First-principles data

lanthanum titanium oxide (La2Ti2O7) (C2/m) by HSE06 => volume 16 Å³/atom [experimental value: La2Ti2O7 (P21): volume 12.65 Å³/atom (diffraction)]
CoCuAgAl2 (Cmcm) by SevenNet-0 (machine-learned potential) => maximum phonon frequency at Γ (simulation cell) 304.1 1/cm
intermetallic TaWCr2 (Fm-3m), neutral vacancy on the tantalum sublattice, 32-atom simulation cell by r2SCAN => density of states within about 0.4 eV of the Fermi energy 0.774 states/eV per atom
yttrium boride (YB6) (Pm-3m), (110) facet, slab thickness = 8.6 Å by HSE06 => density of states within about 0.2 eV of the Fermi energy 0.215 states/eV per atom
intermetallic TaZn8 (I4/mmm), (100) facet, slab thickness = 8.2 Å by HSE06 (remark: doubtful: it includes the strain energy of another functional's geometry) => surface formation energy 0.9 J m-2
NbAu4 (I4/m) by PBEsol => bulk modulus 190 GPa
copper mercury indium sulfide (Cu2HgIn2S5) (Cm), (010) facet, slab thickness = 5.9 Å by MACE-MPA-0 (machine-learned potential) => surface formation energy 0.4 J m-2
AgPbAsS3 (P21/c), (001) surface, 7.2 Å film by r2SCAN => surface formation energy 0.3 J m-2
FeIr5In4 (P4/mmm) by PBEsol => magnetization M 0.4 μB/atom
TaCuAl6 (P4/mmm), neutral Al vacancy (next to 8 Al, 2 Cu and 2 Ta), 32-atom cell by HSE06 => density of states within about 0.4 eV of the Fermi energy 0.390 states/eV per atom
HfRuCoAl (F-43m), Sn substituting for Al, 1 in 8 by PBEsol => energy of substitution 0.9 eV
zirconium sulfide (ZrS3) (P21/m), lead-on-zirconium substitution, substituted fraction x = 1/8 by DD-r2SCANH (remark: doubtful) => calculated largest energy gap near the Fermi level 1.084 eV [experimental value: undoped ZrS3 (P21/m): band gap 2.0 eV (roughly, at an unstated temperature)]
intermetallic Ru6CuIr2Co6 (Cm) by GAM (remark: not the ground state; doubtful: it includes the strain energy of another functional's geometry) => Ru2IrCo2–Ru2CuCo2 mixing energy (R3m endmembers as reference) 19.24 meV atom⁻¹
strontium platinum nickel silicide (Sr2Pt4NiSi3) (P-4m2), tin-on-silicon substitution (5-fold site), substituted fraction x = 1/12 by HSE06 => density of states within about 0.4 eV of the Fermi energy 0.426 states/eV per atom
Ge2STe (Pmc21), sheet, 2 layers by optB88-vdW (remark: doubtful) => IP 4.5 eV
CoPtB2 (C2/m) by HSEsol+SOC => volume 9 Å³/atom
intermetallic Ta2WMo6 (C2/m), (100) facet, slab thickness = 12.2 Å by r2SCAN+SOC (remark: doubtful: it includes the strain energy of another functional's geometry) => surface formation energy 3.3 J m-2
CaAlSi (I41md) by SevenNet-0 (machine-learned potential) => elastic tensor component C44 16.49 GPa, Voigt-Reuss-Hill Poisson ratio ν_VRH 0.339, longitudinal wave velocity of the polycrystalline aggregate 5.689 km s⁻¹, transverse elastic wave velocity in the polycrystal 2.806 km s⁻¹, Debye temperature from elastic constants 333.8 K
hexagonal GeO2, bismuth-on-germanium substitution, substituted fraction x = 1/9 by HSE06 => calculated largest energy gap near the Fermi level 2.278 eV, calculated E_gap (HOMO-LUMO) 1.351 eV, total magnetic moment per cell 1 μ_B, max. atomic spin moment m_s 0.247 μ_B [experimental value: undoped GeO2 (hexagonal, quartz type, P3121): band gap 6.6 eV]
ScTi2Co3 (P4/mmm), (101) surface, 11.3 Å film by r2SCAN (remark: doubtful) => average nearest-neighbor distance 2.518 Å, z_max − z_min of the slab's atomic positions 10.21 Å, shortest interatomic contact 2.360 Å
intermetallic YNi4Sn6 (I-42m), (001) facet, slab thickness = 4.6 Å by HSE12s => WF 4.4 eV
calcium platinum silver germanide (Ca2Pt3AgGe4) (P-4m2), neutral platinum on the germanium site (site 1 of 3), 30-atom simulation cell by LDA => density of states within about 0.4 eV of the Fermi energy 0.479 states/eV per atom
intermetallic Sr2Au3Zn4Sn (P-4m2), neutral vacancy on the zinc sublattice (site 2 of 3), relative to the pure elements, supercell of 30 atoms by r2SCAN+D3(BJ)+SOC (remark: doubtful: it includes the strain energy of another functional's geometry) => formation energy 1.0 eV
Ca2Cu2Sn (C2/c), (100) surface, 14.1 Å film by OFR2 (remark: doubtful: it includes the strain energy of another functional's geometry) => surface formation energy 0.9 J m-2